Calculated properties

| compound | space group | system | theory | result | experimental value |
|---|---|---|---|---|---|
| N4 Y3 Zr2(201) surface | C2/m | - | r2SCAN meta-GGA | surface energy per unit area 1.57 J m-2 | - |
| LiScSi2O6 | C2/c | - | diffusion Monte Carlo on cohesion (with LDA's fixed nodes, against r2SCAN) | DMC correction to the cohesive energy 0.07 eV per atom | - |
| Ba2 Ga1 Li1 S4 | P21/m | - | r2SCAN+rVV10 | magnetization M 0.00 Bohr magnetons per atom | - |
| Sr2CaTeO6 | P21/c | - | r2SCAN meta-GGA | bulk modulus K 121 GPa | - |
| Mn3 Ru1 Ta2 | P63/mmc | transition: Néel | r2SCAN disordered spins | Néel temperature in the mean-field approximation from disordered local moments 878 K | - |
| B1 Co6 Si2 | P-62m | - | r2SCAN meta-GGA | formation energy from the elements -0.24 eV per atom | - |
| SrBiO3 | P21/c | - | r2SCAN, Reuss's bound at 300 K | Reuss bulk modulus K_R at 300 K (r2SCAN) 115.5 GPa | - |
| Al2 B2 Co1 Mn2(061) surface | Cmmm | - | r2SCAN meta-GGA | electron work function 4.69 eV | - |
| C4 Nb3 Zr1 | R-3m | - | r2SCAN meta-GGA | V/N 11.7 Å3/atom | - |
| B2 Co1 Fe1 | Pmc21 | double counting: fixed, bands: pbesol, kelvin: 300 | PBEsol+DMFT at 300 K with a fixed double counting, paramagnetic | calculated paramagnetic-phase band gap from dynamical mean-field theory 0.0 eV; DFT+DMFT mass enhancement factor 2.18; DMFT electronic specific heat coefficient per formula unit 24.2 mJ/(mol K²); largest screened local moment along one axis from paramagnetic DMFT 0.58 Bohr magnetons; maximum instantaneous local moment along a single axis (DMFT) 1.83 Bohr magnetons | - |
| AlSiTe3 | R-3 | (0001) surface | r2SCAN meta-GGA | surface energy per unit area 0.03 J m-2 | - |
| A15 Ti3Au(210) surface | - | - | DFT (PBEsol) | electron work function 3.98 eV | - |
| B1 Pd4 | C2/c | - | r2SCAN meta-GGA | shear modulus 38 GPa; Young's modulus of elasticity 107 GPa | - |
| ordered Hf0.25Ti0.75O2(111) surface | P2/c | - | r2SCAN+U | surface energy per unit area 1.14 J m-2 | - |
| Sr8Cu3In4N5 | Immm | - | r2SCAN meta-GGA | bulk modulus K 53 GPa | - |
| O4 Sn1 Zr1 | Cmmm | - | r2SCAN meta-GGA | V/N 12.5 Å3/atom | - |
| Mn1 W1 | Pm-3m | - | r2SCAN meta-GGA | maximum local moment m_max 2.24 Bohr magnetons; saturation magnetization 0.57 T; spin polarization ratio at the Fermi energy (absolute value) 62 %; lowest energy among non-FM spin configurations, referenced to FM 39 meV per magnetic atom | - |
| Ge1 Te3 | Pmm2 | - | r2SCAN meta-GGA | magnetization M 0.00 Bohr magnetons per atom | - |
| delafossite CuTaN2 | R-3m | - | r2SCAN meta-GGA | ρ 9.14 g/cm^3; E_hull (compound itself excluded from the hull) 147 meV/atom; energy of cohesion 6.04 eV per atom | - |
| Ba2OTe | P4/nmm | - | HSE06 hybrid DFT | calculated smallest valence-to-conduction band separation at the same k-point 2.61 eV | band gap = 2.93 eV (single crystal, optical absorption edge) |
| Mn1 Ru1 Sn4 | I422 | - | r2SCAN meta-GGA | formation energy from the elements -0.07 eV per atom | - |
| Al1 Ga2 N3 | Imm2 | - | HSE06 hybrid DFT | calculated smallest valence-to-conduction band separation at the same k-point 3.77 eV | Al1 Ga2 N3 (alloy, P63mc): band gap = 4.09 eV (film, photoluminescence peak) |
| T2-MgAl2C2 | - | - | r2SCAN+rVV10 | bulk modulus K 145 GPa | - |
| Hf4MoC4 | I4/m | - | r2SCAN meta-GGA | V/N 13.2 Å3/atom | - |
| CaPo | Fm-3m | - | r2SCAN meta-GGA | ρ 5.91 g/cm^3; E_hull (compound itself excluded from the hull) -429 meV/atom; energy of cohesion 3.78 eV per atom | density = 6.04 g/cm³ (halite type) |
| Ge1 S4 Se4 V4 | F-43m | - | r2SCAN meta-GGA | shear modulus 38 GPa; Young's modulus of elasticity 92 GPa | - |
| S4 Si1 Te4 V4 | F-43m | - | r2SCAN meta-GGA | V/N 23.6 Å3/atom | - |
| B20 MnSi | P213 | - | r2SCAN meta-GGA | ρ 5.83 g/cm^3; E_hull (compound itself excluded from the hull) -11 meV/atom; energy of cohesion 4.28 eV per atom; Fermi-level density of states 0.25 per eV per atom | density = 5.98 g/cm³ (cubic) |
| Rb2CeO3 | C2/m | - | HSE06 hybrid DFT | formation energy from the elements -2.34 eV per atom | - |
| Co3 Fe2 Mn1 | P4/mmm | - | DFT (PBEsol) | V/N 11.1 Å3/atom | - |
| Cs3 F7 Mg2(001) surface | I4/mmm | - | r2SCAN meta-GGA | surface energy per unit area 0.10 J m-2 | - |
| B6 Cr9 Fe1 | I4/m | - | r2SCAN meta-GGA | magnetization M 0.00 Bohr magnetons per atom | - |